1. Ni3Cu3Sn2 (R-3m): PBE lattice constant a 4.250 Å, lattice constant c 21.10 Å, density 9.119 g/cm³, mean distance to the nearest neighbour 2.590 Å, shortest distance from Sn to its first shell of neighbours 2.584 Å, longest distance from Sn to its first shell of neighbours 3.054 Å
2. α-Fe2O3 (R-3c), +1.5% biaxial strain in the (0001) plane: r2SCAN lattice constant a 5.117 Å, lattice constant c 13.53 Å, density 5.185 g/cm³, mean distance to the nearest neighbour 1.933 Å, shortest distance from O to its first shell of neighbours 1.933 Å, longest distance from O to its first shell of neighbours 1.933 Å; vs measured: unstrained Fe2O3 (corundum (alpha), R-3c): a = 5.035, c = 13.758 Å (hexagonal setting, literature diffraction); unstrained Fe2O3 (hematite, R-3c): density 5.25 g/cm³
3. monoclinic ZrS₂ (zirconium disulphide) (P2₁/c, no. 14): PBEsol lattice constant a 6.043 Å, lattice constant b 6.346 Å, lattice constant c 6.299 Å, density 4.328 g/cm³, mean distance to the nearest neighbour 2.521 Å, β of the conventional cell 99.28 °; vs measured: ZrS2 (hexagonal, P-3m1): density 3.82 g/cm³ (theoretical density)
4. orthorhombic Mn₂SrO₃ (Cmmm, no. 65): PBE lattice constant a 3.988 Å, lattice constant b 11.81 Å, lattice constant c 3.565 Å, density 4.858 g/cm³, mean distance to the nearest neighbour 2.068 Å
5. orthorhombic HfO₂ (hafnium(IV) oxide) (Pca2₁, no. 29): PBE lattice constant a 5.268 Å, lattice constant b 5.048 Å, lattice constant c 5.079 Å, density 10.35 g/cm³, shortest distance from Hf to another atom 2.039 Å; vs measured: HfO2 (phase not stated): density 10.108 g/cm³ (X-ray diffraction)
6. tetragonal VGaS₂Se₂ (P4̄m2, no. 115), -1.5% (001) biaxial strain: PBE+D3(BJ) lattice constant a 3.474 Å, lattice constant c 11.51 Å, density 4.098 g/cm³, mean distance to the nearest neighbour 2.301 Å, shortest distance from Ga to its first shell of neighbours 2.396 Å, longest distance from Ga to its first shell of neighbours 2.396 Å
7. rhombohedral Sc₅Y₂N₇ (R3̄m, no. 166), +3% (0001) biaxial strain: LDA lattice constant a 3.314 Å, lattice constant c 54.33 Å, density 4.828 g/cm³, mean distance to the nearest neighbour 2.297 Å, shortest distance from Y to its first shell of neighbours 2.375 Å, longest distance from Y to its first shell of neighbours 2.375 Å
8. ZrCl3 (P63/mcm), +2% biaxial strain in the (11-20) plane: PBE+D3(BJ) lattice constant a 6.414 Å, lattice constant c 6.127 Å, density 3.049 g/cm³, mean distance to the nearest neighbour 2.551 Å, shortest distance from Cl to its first shell of neighbours 2.549 Å, longest distance from Cl to its first shell of neighbours 2.552 Å; vs measured: unstrained ZrCl3 (hexagonal): density 3 g/cm³; unstrained ZrCl3 (β-TiCl3 type, P63/mcm): a = 6.36 Å (X-ray diffraction)
9. PbVO3 (P4mm), +2.25% biaxial strain in the (001) plane: r2SCAN lattice constant a 3.876 Å, lattice constant c 4.498 Å, density 7.522 g/cm³, mean distance to the nearest neighbour 1.948 Å, shortest distance from O to its first shell of neighbours 1.656 Å, longest distance from O to its first shell of neighbours 2.005 Å; vs measured: unstrained PbVO3 (layered tetragonal perovskite, P4mm): a = 3.8, c = 4.67 Å (powder, diffraction)
10. rhombohedral ordered Mg₀.₂Zn₀.₈O (R3m, no. 160): PBE lattice constant a 3.267 Å, lattice constant c 39.90 Å, density 4.941 g/cm³, mean distance to the nearest neighbour 1.996 Å
11. tetragonal Ti₂YCsO₆ (P4/mmm, no. 123), pressurized to 5 GPa: PBE lattice constant a 3.951 Å, lattice constant c 7.749 Å, density 5.676 g/cm³, mean distance to the nearest neighbour 2.100 Å, shortest distance from O to its first shell of neighbours 1.899 Å, longest distance from O to its first shell of neighbours 1.994 Å
12. monoclinic GaInS₃ (C2/m, no. 12): PBE lattice constant a 16.81 Å, lattice constant b 3.798 Å, lattice constant c 7.221 Å, density 4.131 g/cm³, mean distance to the nearest neighbour 2.364 Å, β of the conventional cell 101.7 °
13. orthorhombic Al₁₀Fe₂Er (Cmcm, no. 63): PBE lattice constant a 8.922 Å, lattice constant b 10.11 Å, lattice constant c 8.957 Å
14. orthorhombic Al₄Ag₂NbMo (Pmm2, no. 25), -1.6% (100) biaxial strain: PBEsol lattice constant a 3.924 Å, lattice constant b 3.861 Å, lattice constant c 8.299 Å, density 6.769 g/cm³, mean distance to the nearest neighbour 2.730 Å, shortest distance from Ag to its first shell of neighbours 2.700 Å
15. Co3NiSi8 (Pm-3m): PBE lattice constant a 5.382 Å, density 4.901 g/cm³, mean distance to the nearest neighbour 2.327 Å, shortest distance from Co to its first shell of neighbours 2.324 Å, longest distance from Co to its first shell of neighbours 2.324 Å
16. rhombohedral SnHfO₄ (R3̄m, no. 166), pressurized to 15 GPa: PBEsol lattice constant a 3.460 Å, lattice constant c 17.69 Å, density 9.806 g/cm³, mean distance to the nearest neighbour 2.135 Å, shortest distance from Sn to its first shell of neighbours 2.138 Å, longest distance from Sn to its first shell of neighbours 2.203 Å
17. monoclinic Nb₂O₅ (diniobium pentoxide) (P2/m, no. 10), -2% [010] uniaxial strain: r2SCAN lattice constant a 3.865 Å, lattice constant b 3.775 Å, lattice constant c 6.713 Å, density 4.621 g/cm³, mean distance to the nearest neighbour 1.904 Å, shortest distance from O to its first shell of neighbours 1.903 Å; vs measured: Nb2O5 (P2/m): a = 21.08, b = 3.83, c = 19.33 Å (298 K, powder X-ray diffraction, on the paper's own axes); unstrained Nb2O5 (H-Nb2O5, P2/m): density 4.55 g/cm³
18. ordered W₀.₅Mo₀.₅S₂, two-dimensional crystal, +1.5% in-plane uniaxial strain perpendicular to the shortest lattice vector: PBEsol lattice constant a 3.134 Å, lattice constant b 5.527 Å, mean distance to the nearest neighbour 2.395 Å, height between the outermost atoms 3.112 Å, shortest distance from S to its first shell of neighbours 2.393 Å, longest distance from S to its first shell of neighbours 2.411 Å
19. rhombohedral V₃AlO₆ (R3, no. 146): PBE lattice constant a 4.971 Å, lattice constant c 13.81 Å, density 4.649 g/cm³, mean distance to the nearest neighbour 1.938 Å, shortest distance from Al to its first shell of neighbours 1.873 Å, longest distance from Al to its first shell of neighbours 2.004 Å
20. trigonal TaSiC₂ (P3m1, no. 156), +2.25% (0001) biaxial strain: PBE lattice constant a 3.294 Å, lattice constant c 10.87 Å, density 7.578 g/cm³, mean distance to the nearest neighbour 1.986 Å, shortest distance from Ta to its first shell of neighbours 2.045 Å, longest distance from Ta to its first shell of neighbours 2.174 Å
21. monoclinic PtPdGeSi (Pm, no. 6): PBEsol lattice constant a 5.687 Å, lattice constant b 3.575 Å, lattice constant c 6.049 Å, density 10.86 g/cm³, mean distance to the nearest neighbour 2.458 Å, β of the conventional cell 90.13 °
22. monoclinic Al₇P₃As₄ (C2, no. 5), +1% (001) biaxial strain: PBE lattice constant a 12.72 Å, lattice constant b 5.690 Å, lattice constant c 8.835 Å, density 3.050 g/cm³, mean distance to the nearest neighbour 2.423 Å, shortest distance from As to its first shell of neighbours 2.477 Å
23. WMo3S4Se4 (Pm), +1% biaxial strain in the (001) plane: rev-vdW-DF2 lattice constant a 5.654 Å, lattice constant b 3.266 Å, lattice constant c 12.68 Å, density 6.497 g/cm³, mean distance to the nearest neighbour 2.461 Å, shortest distance from S to its first shell of neighbours 2.418 Å
24. trigonal ordered GaAs₀.₅Sb₀.₅ (P3m1, no. 156): PBEsol lattice constant a 4.170 Å, lattice constant c 20.39 Å, density 5.451 g/cm³, mean distance to the nearest neighbour 2.510 Å
25. Nb3W4Mo (Cmm2): PBE lattice constant a 3.212 Å, lattice constant b 4.546 Å, lattice constant c 18.36 Å, density 13.75 g/cm³, mean distance to the nearest neighbour 2.752 Å, shortest distance from W to its first shell of neighbours 2.724 Å
26. orthorhombic NiCo₂FeB₄ (Amm2, no. 38), -1.2% [001] uniaxial strain: PBEsol lattice constant a 6.051 Å, lattice constant b 2.841 Å, lattice constant c 7.102 Å, density 7.498 g/cm³, mean distance to the nearest neighbour 1.933 Å, shortest distance from Fe to its first shell of neighbours 2.032 Å
27. rhombohedral Hf₂CN (R3̄m, no. 166), +0.5% (0001) biaxial strain: PBEsol lattice constant a 3.238 Å, lattice constant c 31.40 Å, density 13.39 g/cm³, mean distance to the nearest neighbour 2.259 Å, shortest distance from C to its first shell of neighbours 2.252 Å, longest distance from C to its first shell of neighbours 2.306 Å
28. orthorhombic CoFeMn₂ (Pmmm, no. 47), +0.5% (001) biaxial strain: LDA lattice constant a 2.709 Å, lattice constant b 3.920 Å, lattice constant c 3.938 Å, density 8.920 g/cm³, mean distance to the nearest neighbour 2.383 Å, shortest distance from Fe to its first shell of neighbours 2.383 Å
29. monoclinic As₂Se₃ (diarsenic triselenide) (C2/m, no. 12): PBE+D3(BJ) lattice constant a 13.23 Å, lattice constant b 3.749 Å, lattice constant c 9.276 Å, density 5.613 g/cm³, mean distance to the nearest neighbour 2.539 Å, β of the conventional cell 96.04 °; vs measured: a = 13.37, b = 3.73, c = 9.31 Å (powder, diffraction, on the paper's own axes); As2Se3 (monoclinic, P21/c): density 4.85 g/cm³ (single crystal, 293 K)
30. Ga4P3As (P-4m2), -2.4% biaxial strain in the (001) plane: LDA lattice constant a 3.764 Å, lattice constant c 11.11 Å, density 4.713 g/cm³, mean distance to the nearest neighbour 2.331 Å, shortest distance from Ga to its first shell of neighbours 2.323 Å, longest distance from Ga to its first shell of neighbours 2.384 Å
31. rhombohedral ScSbSeTe₂ (R3m, no. 160), -2% (0001) biaxial strain: PBE+D3(BJ) lattice constant a 3.975 Å, lattice constant c 29.65 Å, density 6.150 g/cm³, mean distance to the nearest neighbour 2.843 Å, shortest distance from Se to its first shell of neighbours 2.765 Å, longest distance from Se to its first shell of neighbours 3.108 Å
32. TiMoRh3Co3 (P4mm), +0.8% biaxial strain in the (001) plane: PBEsol lattice constant a 3.716 Å, lattice constant c 7.274 Å, density 10.40 g/cm³, mean distance to the nearest neighbour 2.538 Å, shortest distance from Mo to its first shell of neighbours 2.471 Å, longest distance from Mo to its first shell of neighbours 2.628 Å